| crystal | symmetry | case | functional | remark | V/N [Å^3/atom] | experiment |
|---|---|---|---|---|---|---|
| orthorhombic intermetallic Fe5Co6In | Immm | biaxial ε∥ = -0.8%, (001) plane | MACE-MPA-0 (machine-learned potential) | - | 12 | - |
| C12H16Cl2AuN4O2 | P-1 | at 8 GPa | HSE06+D3(BJ) | - | 8 | - |
| rhombohedral CdHfO3 (cadmium hafnate) | R-3 | - | PBEsol | - | 13 | - |
| trigonal Al3In3N5Sb | P3m1 | - | PET-MAD-S 1.6 (machine-learned potential) | - | 15 | - |
| trigonal ordered Sn1.25Si0.75Pb | P3m1 | under 2 GPa | PET-OMat-S (machine-learned potential) | - | 33 | - |
| tetragonal V5Se4 (vanadium selenide) | I4/m | biaxial ε∥ = +2.25%, (001) plane | r2SCAN | - | 16 | - |
| Ca4Ni4Al | C2/m | - | r2SCAN | - | 20 | - |
| rhombohedral Rb5AgAs2 (rubidium silver arsenide) | R-3m | - | HSE06 | - | 37 | - |
| monoclinic PuGe2 (plutonium germanide) | C2/c | under uniaxial strain of +2.25% in the [001] direction | r2SCAN | - | 22 | unstrained PuGe2 (I41/amd): volume 19.36 Å³/atom (diffraction) |
| cubic CaH2 (calcium dihydride) | Fm-3m | starting from the Pa-3 structure | r2SCAN | - | 13 | CaH2 (Pnma): volume 11.98 Å³/atom (diffraction) |
| triclinic CaNbVO6 (calcium niobium vanadium oxide) | P-1 | ordered P-1 structure with 33% unlike-atom pairs | PBEsol | doubtful: it relaxed to a cell whose proportions differ from the given one's by over 8% | 13 | - |
| triclinic C14H14N4O6 | P-1 | under 1.5 GPa | r²SCAN+rVV10 | - | 8 | C14H14N4O6 (P-1) at ambient pressure: volume 9.09 Å³/atom (100 K, diffraction) |
| monoclinic Mg2V2O7 (magnesium pyrovanadate) | C2/m | - | PBEsol | - | 12 | Mg2V2O7 (P-1): volume 12.13 Å³/atom (diffraction) |
| monoclinic GaInZn2MgO6 | Pm | biaxial ε∥ = +1.5%, (001) plane | PET-OMat-S (machine-learned potential) | - | 13 | - |
| monoclinic intermetallic Co2Ag2CuRh | C2/m | - | r2SCAN | - | 14 | - |
| trigonal intermetallic Fe3Co3Ni4 | P3m1 | - | EAM (force field) | - | 11 | - |
| tetragonal intermetallic NbRu2Fe | P4/mmm | - | r2SCAN | - | 15 | - |
| triclinic C4H6O2S2 | P-1 | under 1.5 GPa | r²SCAN+rVV10 | - | 10 | C4H6O2S2 (P-1) at ambient pressure: volume 10.92 Å³/atom (153 K, diffraction) |
| cubic intermetallic MgScIr4 | F-43m | under uniaxial strain of +1% in the [111] direction | PBEsol | - | 16 | - |
| orthorhombic HfCrCN | Imma | - | r2SCAN | - | 11 | - |
| Y2SiCrO8 | I-4 | - | PBEsol | - | 11 | - |
| monoclinic C6H8As2 | P21/c | under 8 GPa | r²SCAN+D3(BJ) | - | 8 | - |
| cubic intermetallic YPtAu4 | F-43m | - | HSE06 | - | 19 | - |
| rhombohedral CsTmO2 (cesium thulium oxide) | R-3m | - | r2SCAN | - | 18 | - |
| orthorhombic C7H13Cl2N | P212121 | under 2 GPa | rVV10 | - | 8 | C7H13Cl2N (P212121) at ambient pressure: volume 9.96 Å³/atom (293 K, diffraction) |
| triclinic Al4Si2SeS | P1 | - | WC | - | 23 | - |
| fcc ruthenium metal | - | biaxial ε∥ = -0.5%, (111) plane | MACE-MPA-0 (machine-learned potential) | - | 14 | unstrained Ru (P63/mmc): volume 13.57 Å³/atom (diffraction) |
| simple hexagonal elemental tin | - | - | PET-MAD-S 1.6 (machine-learned potential) | - | 27 | Sn (I41/amd): volume 27.06 Å³/atom (298 K, diffraction) |
| tetragonal NaTaF6 (sodium hexafluorotantalate) | P42/mcm | - | HSE06 | - | 14 | - |
| trigonal BaZn2P2 (barium zinc phosphide) | P-3m1 | - | BEEF-vdW | - | 23 | BaZn2P2 (I4/mmm): volume 21.37 Å³/atom (diffraction) |
| tetragonal intermetallic Mn3CoNi4 | P4/mmm | biaxial ε∥ = -1.5%, (001) plane | MEAM (force field) | - | 11 | - |
| orthorhombic Nb3Co4Ge4 (niobium cobalt germanide) | Immm | - | PBEsol | - | 14 | - |